First-principles data

Ta₂PdS₆ [#12], +3% biaxial strain in the (100) plane | r2SCAN+D3(BJ) | a-axis length 11.93 Å | b 3.375 Å | c-axis lattice parameter 10.26 Å | ρ 6.021 g/cm³ | average distance from each atom to its closest neighbor 2.407 Å | minimum distance from S to its nearest neighbors 2.330 Å; vs measured: Ta2PdS6 (C2/m): a = 11.787, b = 3.272, c = 9.971 Å (diffraction, on the paper's own axes)
C3H5AuClN [P21/m] | HSE06+D3 | computed energy band gap 4.87 eV